compound, space group, functional, remark, result, measured
Ag3Ga(PO4)2, No. 12, TASK, -, calculated smallest vertical gap minus fundamental gap at the TASK level 0.20 eV, -
HoTiGe, No. 129, r2SCAN meta-GGA, 4f moments left out, maximum local magnetic moment 0.73 μB; magnetisation μ_0M 0.09 T; magnitude of the spin polarization at the Fermi level 31 %, "ordered moment 10 μB (for Ho, at 2 K, by neutron diffraction, on a powder)"
LiBa2Rh, R3m, r2SCAN+rVV10, -, enthalpy of formation -0.1 eV/atom, -
Y7Hg2Te2, No. 44, r2SCAN+rVV10, the magnetic order is undecided, "maximum local magnetic moment 0.21 μB; magnetisation μ_0M 0.00 T; magnitude of the spin polarization at the Fermi level 0.00 %; lowest energy among non-FM spin configurations, referenced to FM -4 meV per magnetic atom", -
Cu2ZnSiTe2S2, No. 5, r2SCAN meta-GGA, -, density 5.12 g/cm³; energy relative to competing phases 54 meV atom⁻¹; E_coh per atom 3.46 eV/atom, -
Li4VO4F, No. 9, HSE06 hybrid DFT, -, "N_v*K* (electrons, HSE06) 1.4; minimum eigenvalue of the electron effective mass tensor at the HSE06 level 6.44 m_e; HSE06 minimum direct CB1–CB2 splitting near the CBM 0.03 eV; assured electron complexity factor (HSE06) 1.4; assured HSE06 electron DOS effective mass 9.53 m_e; HSE06 minimum same-k energy spacing from the lowest conduction band to the next near the conduction band minimum (up to 5 eV) 0.03 eV", -
Tl7Te5, No. 12, r2SCAN meta-GGA, -, enthalpy of formation -0.3 eV/atom, -
ErMgAg, P-62m, r2SCAN meta-GGA, -, enthalpy of formation -0.3 eV/atom, -
Ga3BN4(11-1), No. 8, r2SCAN meta-GGA, -, specific surface energy 1.4 J/m2, -
Hf2ZrN4, No. 63, r2SCAN meta-GGA, -, "aa component of the lattice thermal conductivity tensor at 300 K (BTE with r2SCAN force constants) 19.64 W m-1 K-1; r2SCAN lattice thermal conductivity κ_L in the b direction at 300 K from the phonon Boltzmann equation 9.60 W m-1 K-1; c-axis lattice thermal conductivity at 300 K from the Boltzmann transport equation with r2SCAN 8.22 W m-1 K-1; κ-weighted median phonon MFP (r2SCAN, BTE, 300 K) 18.3 nm; direction-averaged phonon thermal conductivity of the isotopically pure crystal at 300 K from the Boltzmann transport equation with r2SCAN 12.64 W m-1 K-1; Γ_4ph/Γ_total of heat-carrying phonons (r2SCAN, 300 K) 10.76 %", -
ErOBr, No. 129, HSE06+D3, -, mean atomic volume 19 A^3/atom, -
NaSi2N3, No. 36, HSE06 hybrid DFT, -, calculated energy band gap 5.8 eV, -